Simulation summary

Within ωB97M-V//ωB97X-D3(BJ), gaseous BH2(NMe3) (name: dihydrido(trimethylamine)boron) (remark: not checked against measurements) is found to have a vertical ionization energy of 5.61 eV and an adiabatic ionization energy of 5.05 eV.
dissociative electron attachment to gas-phase MoO$_{2}$S yielding S⁻ and MoO$_{2}$ was studied in r²SCAN-D4//ωB97X-D3(BJ) (remark: not checked against measurements), where its thermochemical threshold energy at 0 K equals 2.25 eV.
a vacuum-separated ZrO$_{2}$ (011) slab containing 8 cation planes and constructed from the non-centrosymmetric orthorhombic structure (space group Pca2_1) (polar along c, 1 N_O (positive face) and 1 F_O (negative face) per 38 Å² surface cell) was studied in r²SCAN+rVV10 (remark: not checked against measurements), where its mean cation Bader charge in cation layer 7 (counted from the polarization's positive face) equals 2.70 e and its mean cation Bader charge in cation layer 8 (counted from the polarization's positive face) equals 2.63 e.
Within vdW-DF2, atomic Cl adsorbed on TiN(111), with a full layer of O in the places of the next N (coverage of 1.08 nm⁻²) (remark: an idealized termination; a bond of the surface opens) is found to have a shortest bond from adsorbate Cl to surface Ti of 2.23 Å.
A Zn atom (bonded to 3 O; to 4 O without the defect; 3.23 Å from the defect) at an O vacancy holding one H (charge +1; as H on metal; the missing O was bonded to 2 In and 1 Ga; nearest metals In at 2.0 Å, In at 2.2 Å, Ga at 2.9 Å, Ga at 3.1 Å and Zn at 3.2 Å) in low-density amorphous InGaZnO$_{4}$ (5.53 g/cm³) was studied in LAK on r²SCAN geometries (remark: such values missed their lab check; a learned potential made the glass), where its quadrupole coupling C_Q of ⁶⁷Zn equals 49.8 MHz.
Within scalar-relativistic MP2, an isolated neutral O–Cu atom pair (lowest-energy electronic solution found, classical scattering integral over the repulsive part of the pair potential, energy as E$_{CM}$) (remark: not checked against measurements) is found to have a momentum-transfer cross section (at 100 eV) of 2.14 Å², a momentum-transfer cross section (at 300 eV) of 1.22 Å², a momentum-transfer cross section (at 1000 eV) of 0.605 Å² and a momentum-transfer cross section (at 3000 eV) of 0.271 Å².
B2 TiRe was studied in r²SCAN, where its lattice constant a equals 3.1036 Å. In experiments on it, a = 3.118 Å (diffraction).
Within rev-vdW-DF2, SiH$_{2}$I$_{2}$* on Si-terminated NiSi$_{2}$(111) is found to have a zero-point energy change on adsorption of 0.01 eV, a net Bader charge on the adsorbate of 0.01 e, a work function change on adsorption (one adsorbate per 1.15 nm²) of -0.23 eV and a highest harmonic wavenumber of the adsorbate of 2188 cm-1.
the fourth transition state in the aqueous cleavage of the Si-Ge bond of SiH(GeH3)F-GeH3 (a cluster model of SiGe) by F⁻ (3 further explicit waters, etchant at 1 mol/L, associative path; at this point: H transfer) was studied in B3LYP-D4/C-PCM, where its Si-Ge distance (bond to the leaving group) equals 4.275 Å and its magnitude of the imaginary frequency equals 1165 cm-1.
Within B2GP-PLYP-D3(BJ)//ωB97X-D3(BJ), gaseous InF3(NHMe2) (name: (dimethylamine)trifluoroindium) (remark: not checked against measurements) is found to have a vertical ionization energy of 11.74 eV, an adiabatic ionization energy (the cation is in loosely held pieces) of 9.26 eV, an adiabatic electron affinity of 1.17 eV and an anion vertical detachment energy of 2.51 eV.
Within DD-PBE0 on HSE06 geometries, interstitial vanadium (V, which isn't a vacancy) in diamond cubic Si (Fd-3m) (charge +2, spin 3/2, about Td symmetry, nucleus: Si with 4 Si at 2.34 to 2.35 Å, 4.82 Å from the atom with the most spin, mean of 4 alike) (remark: the isotropic part lacks core polarization) is found to have an isotropic ²⁹Si hyperfine coupling a of -7.11 MHz and an axial ²⁹Si hyperfine coupling b (A∥ = a + 2b) of -0.97 MHz.
Within r²SCAN with HSE06 band edges, F replacing Se in cubic zinc(II) selenide (remark: this method missed its lab check) is found to have a highest stable charge of 1 e and a lowest stable charge of -1 e.
Within PBEsol ΔSCF on r²SCAN+rVV10 geometries, a surface Ru atom (bonded to 9 Ru, and to I of the adsorbate; level with the adsorbate-free surface's top heavy atom; one of 9 alike) beside reacted TiI4 (split into I3Ti (on Ru) and I (on Ru)) on bare Ru(0001) (coverage 0.99 per nm²) (remark: its lab check passed, but had no case like this; other products may be lower) is found to have a core-level Ru 3d5/2 binding energy (from the Fermi level, calibrated to one measured line) of 279.69 eV and a core-level Ru 3d5/2 binding-energy shift (relative to the substrate's own line) of -0.30 eV.
Within PBEsol ΔSCF on r²SCAN+rVV10 geometries, an N atom (in C12H33N4Zr; bonded to H, 2 C and Zr; donating an H bond to O) of reacted Zr(NEtMe)4 (turned into C12H33N4Zr (with H from the slab, on O)) on hydroxylated α-quartz SiO$_{2}$(0001) (9.7 geminal OH/nm²) (surface coverage 0.70 nm⁻²) (remark: its lab check passed, but had no case like this; other products may be lower) is found to have a core-level N 1s binding energy (from the vacuum level of the adsorbate-free surface, calibrated to one measured line) of 405.32 eV.
The reaction Cl* + H2 → H* + HCl on Cu(100), with half a layer of Cl in fourfold hollows (c(2×2)) (at a gas pressure of 10 Pa, in a 1.01 nm² simulation cell) was studied in transition-state theory on optB88-vdW//r²SCAN+rVV10 (remark: r2SCAN+rVV10 missed its lab check on barriers), where its log10 of the net rate per site in s⁻¹, ignoring competing reactions (150 °C) equals -13.5, its log10 of the net rate per site in s⁻¹, ignoring competing reactions (250 °C) equals -10.4, its log10 of the net rate per site in s⁻¹, ignoring competing reactions (350 °C) equals -8.3 and its log10 of the net rate per site in s⁻¹, ignoring competing reactions (450 °C) equals -6.8.
Within harmonic transition-state theory on RPBE//rev-vdW-DF2, SiH$_{3}$Cl* dissociation to SiH$_{2}$Cl* + H* on the NiSi(111) surface exposing both Ni and Si (remark: the saddle is mainly another motion than the bond's breaking) is found to have a log10 of the backward rate constant in s⁻¹ (300 °C, per site at unit coverages) of -0.3 and a log10 of the reaction probability per collision from the gas (300 °C) of -7.5.
InGaZnO4 (R3m) with Ti on 25% of the Zn sites (3.1×10²¹ cm⁻³) (crystal with Ga and Zn in separate layers, periodic array of neutral dopants, at the undoped r2SCAN lattice, no spin-orbit coupling) was studied in TASK on r²SCAN geometries (remark: not checked against measurements; one dopant per cell can't show mixed charge states; dopant states pin the Fermi level, so the carrier count is an estimate), where its number of free electrons per dopant equals 0.73.
NaPt$_{3}$B (#191) (after r2SCAN structural relaxation) was studied in r²SCAN + Boltzmann transport with a constant mean free path (remark: not checked against measurements), where its transverse orbital magnetoresistance Δρ/ρ (averaged over three axes, with field times mean free path at 100 T nm) equals 1.5 %, its transverse orbital magnetoresistance Δρ/ρ (averaged over three axes, with field times mean free path at 1000 T nm) equals 44 %, its longitudinal orbital magnetoresistance Δρ/ρ (averaged over three axes, with field times mean free path at 100 T nm) equals 0.33 % and its longitudinal orbital magnetoresistance Δρ/ρ (averaged over three axes, with field times mean free path at 1000 T nm) equals 5.4 %.
Within transition-state theory on rev-vdW-DF2//r²SCAN+rVV10, SiH3(NSi2H6) adsorbed on a full inhibitor layer of aniline (bound by aniline → C6H6N* + ½ H2; 2.0 per nm²), less one molecule per cell, on bare W(110) slab (at a gas pressure of 10 Pa, in a 1.48 nm² simulation cell) (remark: not checked against measurements; with estimated vibrations) is found to have a log10 of the equilibrium fractional coverage by the intact molecule, ignoring reactions (250 °C) of 0.0.
A Si atom (bonded to 1 F at 1.61 Å and 3 Si at 2.31 to 2.37 Å; bonded to the added F; 0.9 Å into the Si from the interface) at a Si dangling bond (backed by three Si, a centre of the Pb family) with added F (charge 0; 0.5 Å into the Si from the interface) in a stack of model 3 of the SiO$_{2}$/Si(001) interface was studied in PBEsol ΔSCF on HSE06 geometries (remark: atoms' shifts narrowly missed their lab check; one small model of the interface; the frozen core made Si's shifts 12% too large in test molecules), where its core-level Si 2p binding-energy shift (relative to the mean line inside the Si without the defect) equals 0.86 eV, its initial-state part of the Si 2p shift (relative to the mean line inside the Si without the defect) equals 0.45 eV and its final-state (screening) part of the Si 2p shift (relative to the mean line inside the Si without the defect) equals 0.41 eV.
Within r²SCAN+rVV10, the reaction O-H* + O-GaMe2* → (O)2GaMe* + CH4 (later ligand exchange; following O-H* + GaMe3 → O-GaMe2* + CH4; the grafted Ga is bonded to one O and one OH of the surface) on hydroxylated (0001) surface of α-Al$_{2}$O$_{3}$ with a bridging OH density of 15.3 nm⁻² (periodic surface cell, 1.37 nm²) is found to have a Bader charge of the reacting O atom at the transition state of -1.57 e, a Bader charge of the reacting H atom at the transition state of 0.38 e, a Bader charge of the reacting Ga atom at the transition state of 1.71 e and a Bader charge of the reacting C atom at the transition state of -0.39 e.
the Σ83 (735)[11-2] symmetric tilt grain boundary in fcc Al was studied in LAK + Landauer transport (remark: the same calculation in r2SCAN missed its lab check), where its specific resistance equals 0.420 fΩ m², its mean electron reflection probability equals 36.5 % and its Landauer conductance per area equals 0.8692 ×10¹⁵ S/m².
gold cluster (n = 5) on a bare TaN(100) substrate in the distorted cubic phase (non-reacted adsorption configuration) was studied in PBEsol (remark: the same calculation in r2SCAN+rVV10 missed its lab check; the thin slab's layers came apart, and that gain counts as binding; a larger cell may hold a lower, longer shape; a soft, vacancy-free slab, unlike the real crystal), where its energy of the heaped or upright form less the flat-lying form equals 0.32 eV.
Within PBEsol, the band of the skeletal bend at CH2 bonded to C and N (mixed with the antisymmetric Hf-N stretch of N bonded to two C and Hf; skeletal bend at N bonded to two C and Hf; one mode per cell) at the reacting site after the step N-H* + Hf(NEtMe)4 → N-Hf(NEtMe)3* + HNEtMe on NH$_{2}$/H-terminated AlN(10-10) (one NH$_{2}$ on each surface Al, one H on each surface N) (supercell cross-section 0.9 nm²) (remark: not checked against measurements; the product may have lower forms) is found to have an infrared intensity (per cell, field normal to the surface) of 2.0 km/mol.
Within rev-vdW-DF2, adsorbed AlH(CH$_{3}$)$_{2}$ on Al/Sc-terminated Al$_{3}$Sc(111) (remark: some starts fell apart, so it may be short-lived) is found to have a shortest bond from adsorbate Al to surface Al of 2.68 Å, a shortest bond from adsorbate Al to surface Sc of 2.80 Å, a shortest bond from adsorbate C to surface Sc of 2.80 Å, a shortest bond from adsorbate H to surface Al of 1.84 Å, a shortest bond from adsorbate H to surface Sc of 2.07 Å and a longest Al-C bond length within the adsorbate of 2.00 Å.
the reaction CHCOH* → COH* + CH* on Ni(111) was studied in RPBE//rev-vdW-DF2 (remark: not checked against measurements), where its reaction energy (each species adsorbed separately) equals -0.02 eV.
HCl-covered hydroxylated anatase TiO$_{2}$(001) (terminal OH density 4.7 nm⁻², HCl coverage 0.8 nm⁻²) (1.28 nm^2 surface supercell) was studied in HSE06//r²SCAN+rVV10 (remark: a rebuilt layer, which a real surface needn't reach), where its shift of the vacuum level from the unmodified surface (against the potential deep in the slab) equals -0.28 eV.
Within r²SCAN-D4//ωB97X-D3(BJ), the gas-phase dissociative electron attachment e⁻ + AlPhCl → AlCl + Ph⁻ (remark: not checked against measurements) is found to have a thermochemical threshold energy at 0 K of 1.14 eV.
Within r²SCAN+rVV10, charge-compensated Sr-doped tetragonal HfO$_{2}$ (P42/nmc) with Sr on 6.25% of cation sites and vacancies on 3.12% of O sites (polar-phase (111) in-plane lattice, ε$_{∥}$ = -2%, this phase in its lowest-energy epitaxial orientation, single quasirandom Hf$_{30}$Sr$_{2}$O$_{62}$ supercell) (remark: the tetragonal cell is distorted, and is tetragonal only on average) is found to have a volume per cation site of 33.29 Å³ and a mean in-plane stress (positive if tensile) of -3.5 GPa.
Diffusion of interstitial P in A-type lanthanum(III) oxide (path: the lowest for long-range travel within one plane, charge -1) was studied in r²SCAN (remark: not checked against measurements), where its lowest principal value of the saddle's elastic dipole less the ground state's orientation average (positive if it expands the crystal) equals -11.3 eV, its middle principal value of the saddle's elastic dipole less the ground state's orientation average (positive if it expands the crystal) equals -5.9 eV and its highest principal value of the saddle's elastic dipole less the ground state's orientation average (positive if it expands the crystal) equals 11.2 eV.
A complex of a vacant O site and a H interstitial in ordered Hf$_{0.5}$Zr$_{0.5}$O$_{2}$ (#7) (ordered alloy, lowest-energy configuration for each charge state) was studied in r²SCAN (remark: not checked against measurements), where its relaxation volume (charge -3, Fermi level at the valence band top) equals 4.4 Å³, its relaxation volume (charge -3, Fermi level at the conduction band bottom) equals -1.8 Å³, its slope of the formation energy with tensile biaxial strain in the (001) plane (charge -3, Fermi level at the valence band top) equals 35 meV/% and its slope of the formation energy with tensile strain under uniaxial stress along [100] (charge -3, Fermi level at the valence band top) equals 92 meV/%.
Within r²SCAN, an O atom (bonded to 3 Ga at 1.85 to 1.95 Å) in Ga$_{2}$O$_{3}$ in the amorphous phase (pristine structure from quench run 2) (remark: such values missed their lab check; a learned potential made the glass) is found to have a quadrupole coupling C_Q of ¹⁷O of 4.45 MHz and a field-gradient asymmetry η of 0.70.